Measurements on unstrained ScOs2 (P63/mmc) find a band gap of 0 eV (a metal, no gap).
Q: What does DFT-HSE06 give for intermetallic ScOs2 (space group Fd-3m, cubic) (using the NpOs2 cell parameters)?
A: The computed band gap is 0.0 eV.

Task: estimate the r2SCAN+D3(BJ) result for C4HN5 (space group P21/c) (+1.5% uniaxial strain along [100]).
Answer: longest distance from H to its first shell of neighbours 1.023 Å

Task: estimate the MACE-MPA-0 (machine-learned potential) result for NiMoF6 (nickel molybdenum fluoride) (space group R-3, rhombohedral).
Answer: bulk modulus 25 GPa

Task: estimate the r2SCAN+rVV10 result for PbHgSe2 (space group Amm2) (at 4 GPa).
Answer: longest distance from Se to its first shell of neighbours 2.978 Å and change in volume -7.747 %

Q: What does DFT-HSE06 give for Au3BrI2 (space group Imm2) (remark: doubtful: it includes the strain energy of another functional's geometry)?
A: The formation energy is -0.1 eV per atom.

Q: What does BEEF-vdW give for intermetallic Ti5MoRu4 (space group P4/mmm, tetragonal)?
A: The density of states within about 0.2 eV of the Fermi level is 0.569 states/eV per atom.

Q: What does N12 give for Ba5Ga5Ge (barium gallium germanide) (space group P-6m2, hexagonal)?
A: The formation energy is -0.4 eV per atom.

Task: estimate the DFT-PBEsol result for SrZrSbPO8 (space group Cm, monoclinic).
Answer: mean electron effective mass 0.83 electron masses